DFT results

rhombohedral As₂In₅P₃ [R3m, rhombohedral], -2.4% (0001) biaxial strain by PET-OMat-S (machine-learned potential) -> strain-induced change in total energy 12.33 meV per atom, direction-averaged in-plane stress σ_ip (positive for tension) -3.048 GPa
monoclinic Al₃As₂In₃P₄ [Cm, monoclinic] by GGA-PBE -> direction-averaged hole mass m_h (harmonic mean) 0.201 m0
rhombohedral CMo₂Si [R3̄m, rhombohedral] by revTPSS -> electronic DOS in a window of about ±0.2 eV centered on the Fermi energy 0.772 states/eV per atom, average Fermi velocity 3.924 10⁵ m/s
tetragonal AlAs₂Ga₂N [I4̄m2, tetragonal] by GGA-PBEsol -> density 4.965 g/cm3, mean nearest-neighbour distance 2.247 Å, lattice parameter along the a axis 3.745 Å, c 15.75 Å, mean distance between the nitrogen site and the 4 closest atoms 2.097 Å
monoclinic PtS₄Zr [C2/m, monoclinic], -0.75% (100) biaxial strain by HSE06@PBE -> calculated band gap 1.0 eV
rhombohedral CoCu [R3̄m, rhombohedral] by SevenNet-0 (machine-learned potential) -> Voigt–Reuss–Hill shear modulus 50.63 GPa, Young's modulus (Voigt–Reuss–Hill average) 136.7 GPa, energy per atom referenced to the Cmmm structure -40.70 meV per atom, polycrystalline Poisson's ratio ν (Hill average) 0.350, longitudinal wave velocity of the polycrystalline aggregate 4.967 km/s, aggregate shear-wave velocity V_S 2.385 km/s
1T-rhodium ditelluride by PBE+D3(BJ) -> ΔE_f -0.4 eV/atom
FeTaSe4 [P-6m2], no spin by rVV10 -> electronic DOS in a window of about ±0.4 eV centered on the Fermi energy 0.851 states/eV per atom, total energy with respect to the ferromagnetically initialised solution 179.1 meV per Fe atom
orthorhombic Co₅CuRuTa [Pmm2, orthorhombic], in the TiTaRuCo₅ lattice by GGA-PBEsol -> calculated band gap 0.0 eV
ThZn4C4 [I4/m] by r²SCAN -> ΔE_f 0.7 eV/atom
orthorhombic PdPtTe₂ [Pmmm, orthorhombic], under uniaxial strain of -1.5% in the [001] direction by WC -> calculated band gap 0.0 eV
trigonal GaInSb₂ [P3m1, trigonal] by GGA-PBEsol -> ΔE_f -0.1 eV/atom
tetragonal tungsten monoboride, under uniaxial strain of -1% in the [110] direction by GGA-PBEsol -> V/N 10 Å³ per atom; vs lab value: unstrained WB (I41/amd): volume = 10.27 Å³/atom (diffraction)
Na2TaNbN4 [C2/m] by PET-OMat-S (machine-learned potential) -> incompressibility 129 GPa
monoclinic BiCl₄Li [C2/m, monoclinic] by optB88-vdW -> V/N 25 Å³ per atom
orthorhombic ClCsI₂Sn [Pmmm, orthorhombic] by PET-OMat-S (machine-learned potential) -> ΔE_f -1.2 eV/atom
C15 HfV₂ by revPBE (remark: without LO-TO splitting) -> ω_max(Γ) 255 cm-1
cubic germanium(IV) nitride [I4̄3d, cubic] by GGA-PBEsol -> incompressibility 188 GPa; vs lab value: Ge3N4 (γ, Fd-3m): bulk modulus = 296 GPa
monoclinic O₄SiSn [P2, monoclinic], -2.4% (100) biaxial strain by GGA-PBEsol -> d_max from Si to its first coordination shell 1.651 Å, lattice strain Δd/d_0 of the (100) planes 1.678 %
rhombohedral Na₃S₃SbSe [R3m, rhombohedral], -2.25% (0001) biaxial strain by mBJ -> calculated minimum direct band gap 2.610 eV
trigonal Hf₄Si₆Ta₅V [P3, trigonal] by PET-OMAD-S (machine-learned potential) -> V/N 16 Å³ per atom
tetragonal CaO₆Sn₂Sr [P4/mmm, tetragonal] by rigid-ion Morse (force field) -> V/N 13 Å³ per atom
tetragonal Cd₂CeIn₃Rh [P4̄m2, tetragonal], +3% (100) biaxial strain by GGA-PBE -> electronic DOS in a window of about ±0.2 eV centered on the Fermi energy 1.202 states/eV per atom, spin polarization ratio near the Fermi energy 57.55 %, largest on-site spin moment 0.702 μB
InGaAlSb3 [P63mc] by r²SCAN -> V/N 31 Å³ per atom
tetragonal C₂SiSn [P4̄m2, tetragonal], -1% (100) biaxial strain by GGA-PBEsol -> calculated band gap 1.0 eV
O3-NaO₂Sc [R3̄m, rhombohedral] by GGA-PBEsol -> min. optical phonon freq. at Γ (imag. as negative) 166.4 cm-1, ε_∞ (isotropic average) 3.862, long-wavelength index of refraction (isotropic average) 1.965, optical anisotropy Δn (n_e − n_o) -0.282
tetragonal AgInO₆V₂ [P4/mmm, tetragonal] by PBE+U -> electronic DOS in a window of about ±0.2 eV centered on the Fermi energy 0.268 states/eV per atom, spin polarization ratio near the Fermi energy 63.74 %
AlB2-type ScB2 [P6/mmm] by SevenNet-l3i5 (machine-learned potential) -> min. optical phonon freq. at Γ (imag. as negative) 348.1 cm-1
rhombohedral LaNiO₃ by revPBE -> V/N 12 Å³ per atom; vs lab value: volume = 11.25 Å³/atom (diffraction)
trigonal Al₂CNZr₄ [P3̄m1, trigonal] by PET-OMat-S (machine-learned potential) (remark: without LO-TO splitting) -> ω_max(Γ) 575 cm-1
rhombohedral C₂TiZr [R3̄m, rhombohedral] by r²SCAN -> density 5.828 g/cm3, mean nearest-neighbour distance 2.242 Å, lattice parameter along the a axis 3.209 Å, c 15.63 Å, mean distance between the titanium site and the 6 closest atoms 2.219 Å
GaPO4 [I-4] by GGA-PBE -> elastic stiffness c33 56.37 GPa, elastic stiffness c44 21.46 GPa, polycrystalline Poisson's ratio ν (Hill average) 0.201, longitudinal wave velocity of the polycrystalline aggregate 4.254 km/s, aggregate shear-wave velocity V_S 2.604 km/s, θ_D from the mean sound velocity 342.5 K